Calculations on orthorhombic Li₂Rb₃I₅ (Immm) with PET-OMat-S (machine-learned potential) yield a volume of 40 A^3/atom.
Calculations on trigonal Ni₂HfP₂ (P3̄m1) with r2SCAN meta-GGA yield a volume of 14 A^3/atom.
With HSE06 hybrid DFT, we obtain for tetragonal ZrS (P4/nmm) a volume of 18 A^3/atom. Measurements on it find a volume of 19.88 Å³/atom (diffraction).
With mBEEF, we obtain for Zr3Ti3Zn2Si (P-62m) (remark: doubtful: it relaxed to a cell whose proportions differ from the given one's by over 8%) a volume of 18 A^3/atom.
With PET-OMat-S (machine-learned potential), we obtain for orthorhombic CoMn₂B₂ (Cmmm) a volume of 9 A^3/atom.
Calculations on Au4Al (Cmmm) with r2SCAN meta-GGA yield a volume of 18 A^3/atom. Experimentally, Au4Al (P213) has a volume of 16.59 Å³/atom (diffraction).
With GGA-PBEsol, we obtain for rock-salt MgO (+2.25% uniaxial deformation along [111]) a volume of 10 A^3/atom. In the lab, unstrained MgO (Fm-3m) shows a volume of 9.34 Å³/atom (diffraction).
Calculations on rhombohedral SrSiO₃ (R3̄) with GGA-PBEsol yield a volume of 12 A^3/atom. Measurements on SrSiO3 (C2/c) find a volume of 14.92 Å³/atom (293 K, diffraction).
Calculations on monoclinic La₄S₂TeSeH₄ (C2/m) (under biaxial strain of +0.75% in the (010) plane) with GGA-PBEsol yield a volume of 19 A^3/atom.
Calculations on orthorhombic CrB₄ (Immm) (under biaxial strain of +0.8% in the (001) plane) with HSE06 hybrid DFT yield a volume of 7 A^3/atom. In the lab, unstrained CrB4 (Immm) shows a volume of 7.45 Å³/atom (diffraction).
Calculations on tetragonal Ag₃Pt₄ (I4/mmm) with GGA-PBEsol yield a volume of 16 A^3/atom.
Calculations on orthorhombic CdZnTe₂ (Pmc2₁) with HSEsol yield a volume of 31 A^3/atom.